Crystal; Symmetry; System; experimental value; Functional; V/N [Å3/atom]
CsKRb2Mg4Bi4; #107; -; -; r2SCAN; 36
Ca3SnSe4; #123; external pressure of 0.5 GPa; -; r2SCAN; 26
Cu3In4; #166; -; -; r2SCAN; 19
2H-NbS2; -; +1.2% (0001) biaxial strain; -; r²SCAN+rVV10; 20
C54 TiGe2; -; -1% (001) biaxial strain; unstrained TiGe2 (Fddd): volume 15.97 Å³/atom (diffraction); PET-MAD-S 1.6 (machine-learned potential); 16
CuGe2P3; #44; -; -; r2SCAN; 19
Ag4CaBi2; #166; -; -; HSE06; 24
Mg5HgO6; #12; -; -; r2SCAN; 10
LaIn2Ge2; #164; -; -; r²SCAN+SOC; 26
Ga2Al2PSb3; #160; -; -; PET-MAD-S 1.6 (machine-learned potential); 27
Ge2As2S2Te3; R3m; -; -; r²SCAN+rVV10; 25
La4Sc; R-3m; at 0.5 GPa; -; r2SCAN; 34
3R-MoS2; R3m; at 2 GPa; MoS2 (R3m) at ambient pressure: volume 17.73 Å³/atom (diffraction); HSE06+D3(BJ); 16
Ga2AsSb; #25; -; -; PBEsol; 26
MnZnSi; #139; -; -; optB86b-vdW; 13
Ba4CuZn; #123; -; -; r2SCAN; 42